Crystal  Space group  Functional  Remark  Energy of formation [eV/atom]  experiment
YScN2  I4_1/amd  LDA  -  -2.22  -
tin(II) fluoride (SnF2)  Fm-3m  PBE  -  -2.18  SnF2 (C2/c): formation enthalpy = -672.1 kJ/mol (at 298 K, by solution calorimetry)
ordered In0.6Ga0.2Al0.2Sb  Cm  PET-OMat-S+D3(BJ) (machine-learned potential)  -  -0.04  -
ordered InGa0.5Al0.5O3  R3  PBE  doubtful: it includes the strain energy of another functional's geometry  -1.89  -
magnesium hafnate (MgHfO3)  I4/mcm  PBE  -  -2.82  -
AgCuNiSn  F-43m  PBEsol  -  0.03  -
GaAl2P2Sb  Imm2  PET-OMat-S (machine-learned potential)  -  -0.37  -
Cd3Fe3VO8  C2/m  PBE+U  -  -1.60  -
Ga3P2Bi  I-4m2  PBE+D3(BJ)  -  -0.16  -
TiMo  Cmmm  PET-OMAD-S (machine-learned potential)  -  -0.09  -
germanium antimonide (GeSb)  Fm-3m  LDA  -  0.10  -
MgZn2Te3  Imm2  LDA  -  -0.53  -
W3GeSi5  Imm2  PBEsol  doubtful: it includes the strain energy of another functional's geometry  -0.36  -
TiVSi2  R-3m  LAK  -  -0.13  -
Hf3MoNb2N6  P-3m1  r2SCAN  -  -1.46  -
HfTi2SiO8  C2/m  SCAN  doubtful: it includes the strain energy of another functional's geometry  -3.35  -